First-principles data

HSE06@PBE gives Ge2Sb2S5 in P-3m1 a calculated band gap of 0.74 eV.

DFT (PBEsol) predicts that the (010) surface of GaNbO4 in Cmmm (6.7 Å film) has a calculated band gap of 2.90 eV.

DFT-LDA predicts that the (001) face of monoclinic Ga2Ge2O7 in C2/c (9.3 Å film) has a calculated band gap of 2.64 eV.

HSE06@PBE gives rock-salt SrSe in Fm-3m a calculated band gap of 3.07 eV. Measurements on it find an optical gap of 3.73 eV (NaCl type, 300 K, absorption edge).

HSE06 hybrid DFT predicts that a (001)-oriented slab of SrS (about 9 Å thick) has a calculated band gap of 3.43 eV.

PBE0@PBE predicts that the (11-20) face of hexagonal Mg2PCl in P-6m2 (9.0 Å film) has a calculated band gap of 3.35 eV.

HSE06 hybrid DFT gives monoclinic MgPb4SnS6 in P2/m a calculated band gap of 0.53 eV.

r2SCAN meta-GGA gives the (100) surface of ThPd2Si2 in I4/mmm (10.4 Å film) a calculated band gap of 0.00 eV.

DFT (PBE) gives the (11-20) surface of Al3NPAs in P3m1 (7.3 Å film) a calculated band gap of 1.31 eV.

HSE06@PBE gives InAlSb2 in I-42d a calculated band gap of 1.21 eV.

GW (G0W0@PBE) gives tetragonal Al2AsP in P-4m2 a calculated band gap of 1.83 eV.

PBE0@PBE predicts that the (100) face of cristobalite-type GeO2 in P4_12_12 (5.0 Å film) has a calculated band gap of 6.23 eV. Experimentally, bulk GeO2 (rutile, P42/mnm) has a band gap of 4.6 eV.

HSE06 hybrid DFT predicts that B3 AlAs has a calculated band gap of 2.08 eV. When AlAs (F-43m) is measured, the band gap is 2.16 eV (298 K).

WC gives LaYAl2O6 in R32 a calculated band gap of 4.53 eV.

DFT (PBEsol) predicts that the (100) face of tetragonal Ag2NiSn in P4/nmm (8.4 Å film) has a calculated band gap of 0.00 eV.

GLLB-SC predicts that the (11-20) face of trigonal MgZn2S2Se in P3m1 (7.8 Å film) has a calculated band gap of 4.49 eV.

HSE06@PBE gives monoclinic LiInW2O8 in P2 a calculated band gap of 4.65 eV.

PBE+D3(BJ) predicts that a 2D sheet of trigonal PtS2 in P-3m1 (5 layers) has a calculated band gap of 0.26 eV. In the lab, PtS2 (1T layered, P-3m1) shows a band gap of 1.03 eV (few layers, film, 3.8 nm, 77 K, STS).

HSE06 hybrid DFT gives the (110) surface of Cs2Ga2Br3Cl3 in Fmm2 (11.3 Å film) a calculated band gap of 1.64 eV.

r2SCAN meta-GGA predicts that the (11-20) face of rhombohedral Ga2NAs in R3m (5.4 Å film) has a calculated band gap of 0.63 eV.

HSE06@PBE predicts that 2H-WSSe has a calculated band gap of 1.36 eV. As measured, WSSe (P3m1) has an optical gap of 1.89 eV (film, 1 layer, 4 K, reflectance contrast and photoluminescence).

DFT (PBEsol) gives the (0001) face of alpha-Al2O3 (6.6 Å film) a calculated band gap of 4.93 eV. When bulk Al2O3 (α, R-3c) is measured, the band gap is 8.8 eV (300 K).

DFT-LDA predicts that a (0001) film of VSi2 (about 11 Å thick, with Mo for the outermost V) (remark: doubtful) has a calculated band gap of 0.00 eV.

PBE+D3(BJ) predicts that a 2D sheet of monoclinic SnGeSb4Te8 in Cm (1 layer) has a calculated band gap of 0.24 eV.

DFT (PBE) predicts that tetragonal Sn4SiC4Ge in I-4 has a calculated band gap of 0.77 eV.

DFT (PBEsol) predicts that the (11-20) face of trigonal Ga2AlP2Sb in P3m1 (6.0 Å film) has a calculated band gap of 0.18 eV.

r2SCAN+rVV10 predicts that CdI2-type SnSe2 has a calculated band gap of 0.58 eV. In experiments on it, the band gap is 1.2 eV (300 K, optical absorption).

r2SCAN meta-GGA gives a 2D sheet of monoclinic Pt5S2Se8 in C2/m (1 layer) a calculated band gap of 1.54 eV.

PBE0@PBE gives Li3Al2GaO6 in C2/m a calculated band gap of 7.47 eV.

WC predicts that cubic SnS2 in Fd-3m has a calculated band gap of 1.11 eV. Experiment gives SnS2 (P-3m1) a band gap of 2.28 eV (single crystal, XPS and inverse photoemission).

PBE+D3(BJ) predicts that the (11-20) face of rhombohedral Ga2Al2As3Sb in R3m (10.2 Å film) has a calculated band gap of 0.52 eV.

DFT-LDA predicts that the (101) surface of Cu2Al3 in I4/mmm (8.2 Å film) has a calculated band gap of 0.00 eV.